DFT results

MACE-MPA-0 (machine-learned potential) gives NiPt5Ge3Si (#38) (+0.75% [010]/[100] shear strain) an energy relative to the unstrained cell of 0.127 meV/atom and a shear stress of 0.348 GPa. PBEsol gives sphalerite-type CdSe (+1.5% [001]/[110] shear strain) a computed smallest direct gap of 0.442 eV. In the lab, unstrained CdSe (sphalerite, F-43m) shows a band gap of 1.7 eV (300 K, direct). PBEsol predicts that Ti2CO2 (#119) (+3% strain along the [100] axis, no transverse cell relaxation) has a lowest optical phonon at the zone centre (negative if imaginary) of 160.2 cm⁻¹. bond-order (force field) predicts that zinc-blende GaAs (F-43m) (+1.2% biaxial strain in the (110) plane) has a volume of 23.1 Å³ per atom. In experiments on unstrained GaAs (F-43m), the volume is 22.59 Å³/atom (diffraction). PBEsol gives the Co-Ag-Al compound CoAgAl2 (#123) (-3.6% equibiaxial strain in (001)) a density of states within about 0.2 eV of the Fermi level of 0.414 states/eV per atom, a mean Fermi velocity of 5.547 10⁵ m/s, a spin polarisation near the Fermi level of 25.25 %, a largest spin moment on one atom of 0.348 μB, an energy relative to the unstrained cell of 15.32 meV/atom and a mean in-plane stress, positive in tension of -5.349 GPa. PBEsol predicts that ScMgS2I (#119) has an elastic constant C13 of 47.71 GPa, an elastic constant C33 of 88.93 GPa, an elastic constant C44 of 14.41 GPa, a Poisson's ratio (Hill average) of 0.378, a longitudinal speed of sound in a polycrystal of 4.662 km/s and a transverse speed of sound in a polycrystal of 2.066 km/s. PBE gives C14 TaCo2 (P63/mmc) a volume of 12.6 Å³ per atom. When TaCo2 (Fd-3m) is measured, the volume is 12.59 Å³/atom (diffraction). PBE gives L12 PdFe3 (Pm-3m) (spins alternating (111) planes) a volume of 12.6 Å³ per atom. Measurements on PdFe3 (Pm-3m) find a volume of 13.91 Å³/atom (diffraction). PBE0@PBE predicts that indium gallium aluminum phosphide (In3GaAl2P6) (#156) has a computed smallest direct gap of 2.318 eV. WC predicts that CoAs (P63/mmc) (remark: doubtful: it includes the strain energy of another functional's geometry) has an energy relative to the Pnma structure of 30.67 meV/atom. PBEsol predicts that ordered CdSe0.5Te0.5 (#8) (+2% equibiaxial strain in (001)) has a longest distance from Te to its first shell of neighbours of 2.853 Å and a strain normal to the (001) plane of -1.681 %. PBE gives strontium lead tantalum oxide (SrPbTa2O6) (#225) a density of states within about 0.4 eV of the Fermi level of 0.328 states/eV per atom. r2SCAN gives an atomically thin sheet of strontium hafnium telluride (SrHfTe6) (biaxially strained in plane by +1%) (remark: doubtful) a work function of 5.27 eV. PBE gives Li2MgSb (P4/mmm) an elastic constant C13 of 11.57 GPa, an elastic constant C33 of 65.78 GPa, an elastic constant C44 of 24.52 GPa, a Poisson's ratio (Hill average) of 0.175, a longitudinal speed of sound in a polycrystal of 4.728 km/s and a transverse speed of sound in a polycrystal of 2.967 km/s. revTPSS predicts that ordered Ag3CrO4Br0.5Cl0.5 (#99) has a mean electron effective mass of 2.03 electron masses. LDA gives the Pt-Al compound PtAl (#166) a formation energy of -0.79 eV per atom. When PtAl (P213) is measured, the formation enthalpy is -47.95 kcal/mol (298 K). LDA predicts that Pd6GeSi2 (#189) ([11-20] axis strained uniaxially by +1.5%) has a density of states within about 0.2 eV of the Fermi level of 0.218 states/eV per atom, an energy relative to the unstrained cell of 0.930 meV/atom and a uniaxial stress, positive in tension of 1.387 GPa. PET-OMat-S (machine-learned potential) predicts that ordered NiHf0.5Ti0.5O3 (#146) (+0.8% equibiaxial strain in (0001)) has a volume of 11.0 Å³ per atom. PET-OMAD-S+D3(BJ) (machine-learned potential) predicts that ordered Hf0.25Ti0.75O2 (#3) (+1% equibiaxial strain in (001)) has an energy relative to the unstrained cell of 2.189 meV/atom and a mean in-plane stress, positive in tension of 3.331 GPa. PBE0@PBE gives ordered In0.5Ga0.5AlO3 (#164) a computed smallest direct gap of 5.202 eV. r2SCAN gives rock-salt HfN a density of states within about 0.2 eV of the Fermi level of 0.293 states/eV per atom, a mean Fermi velocity of 11.21 10⁵ m/s, a shear modulus (Hill average) of 170.8 GPa, a Young's modulus (Hill average) of 428.9 GPa, an elastic constant C11 of 630.3 GPa and an elastic constant C12 of 122.8 GPa. As measured, it has a shear modulus of 202 GPa (cubic), a Young's modulus of 464 GPa (NaCl type), a C11 of 679 GPa (rock salt) and a C12 of 119 GPa (295 K, neutron scattering). HSE03 predicts that Cs3HBr2 (#187) has a computed band gap of 3.43 eV. r2SCAN gives NiSi3P4 (#121) (under 2 GPa) a computed smallest direct gap of 0.645 eV. LDA predicts that ordered W0.5Mo0.5N (#156) (+1.5% equibiaxial strain in (10-10)) has a volume of 11.5 Å³ per atom. PBEsol gives the Sr-Ag-Al compound SrAg2Al2 (#139) a volume of 21.7 Å³ per atom. PBEsol gives indium aluminum arsenide (In2AlAs3) (#156) (same cell size and shape as In2AlSb3) (remark: doubtful) an elastic constant C44 of 21.00 GPa, a Poisson's ratio (Hill average) of 0.076, a longitudinal speed of sound in a polycrystal of 3.355 km/s, a transverse speed of sound in a polycrystal of 2.272 km/s and an elastic Debye temperature of 230.7 K. r2SCAN gives a sheet of Bi2S3 (+1% biaxial strain in its plane) a lowest optical phonon at the zone centre (negative if imaginary) of 27.62 cm⁻¹. PBE gives spinel CdIn2O4 (Fd-3m) (+1% uniaxial strain along [110]) a volume of 14.6 Å³ per atom. In experiments on unstrained CdIn2O4 (Fd-3m), the volume is 13.75 Å³/atom (diffraction). WC predicts that hafnium titanium germanide (Hf3Ti2Ge3) (#193) has a computed band gap of 0.00 eV. MACE-MPA-0 (machine-learned potential) gives rock-salt AlN (+2% equibiaxial strain in (111)) a volume of 8.6 Å³ per atom. Experimentally, unstrained AlN (P63mc) has a volume of 10.43 Å³/atom (diffraction). PBE predicts that gold iron phosphide (AuFeP) (#189) has a net magnetic moment of 0.87 μB per atom. MACE-MPA-0 (machine-learned potential) gives ordered MgGa0.5Al1.5O4 (#12) (-1.6% equibiaxial strain in (100)) a volume of 9.7 Å³ per atom.